DFT (LDA) predicts that CuInSn₂O₆ (Pmm2) (uniaxial strain ∥ [001]: +2.4%) has a net spin moment of 0.03 Bohr magnetons per atom. MACE-MPA-0 (machine-learned potential) predicts that MoTi₃V₂N₆ (Pmm2) has a lowest q = 0 optical phonon frequency ν_opt (minus sign if imaginary) of -127.2 cm-1. DFT-PBEsol gives spinel magnesium scandium sulfide (remark: without LO-TO splitting) an ω_max(Γ) of 364 cm-1. DFT-PBEsol predicts that barium zirconium sulfide (BaZrS₃) (P6₃/mmc) has a V/N of 24.9 Å³ per atom. DFT-r2SCAN gives ZrWC₂ (P6̄m2) an elastic constant C13 of 117.8 GPa, an elastic constant C33 of 740.7 GPa, an elastic constant C44 of 70.59 GPa, a Poisson's ratio νH in the Hill approximation of 0.295, a vL (polycrystal) of 6.524 km/s and a vt (polycrystal) of 3.519 km/s. PBE+D3(BJ) gives ordered MoS₁.₇₅Se₀.₂₅ (P3m1) (external pressure of 4 GPa) a hole effective mass (harmonic mean over directions) of 0.764 mₑ. optB88-vdW gives ScAsSe₂Te (R3m) a V/N of 26.3 Å³ per atom. HSE06@PBE gives RbAlHf₂S₅O (Amm2) a calculated energy gap of 2.02 eV. DFT-PBEsol gives TaTiSi2 (Cmmm) (-2% biaxial strain in the (001) plane) a cell parameter a of 3.468 angstrom, a unit cell dimension b of 4.403 angstrom, a c-axis length of 7.652 angstrom, a ρ of 8.101 g/cc, an average nearest-neighbor distance ⟨dNN⟩ of 2.564 angstrom and a minimum first-shell distance around Ti of 2.545 angstrom. rev-vdW-DF2 predicts that WSeTe (P6̄m2) ((0001) in-plane biaxial strain of -1%) has an elastic strain energy of 2.847 meV atom⁻¹ and a mean in-plane normal stress in the tension-positive convention of -1.967 GPa. DFT (LDA) gives lithia (Li₂O) (Pn3̄m) (remark: without LO-TO splitting) an ω_max(Γ) of 782 cm-1. As measured, Li2O (antifluorite, Fm-3m) has a highest zone-centre phonon of 520 cm⁻¹ (powder, Raman spectroscopy). DFT-HSE06 predicts that CsCu₂Cl₃ (Cmcm) has a calculated energy gap of 3.69 eV. As measured, CsCu2Cl3 (Cmcm) has an optical gap of 4.33 eV (film, 90 K, optical absorption).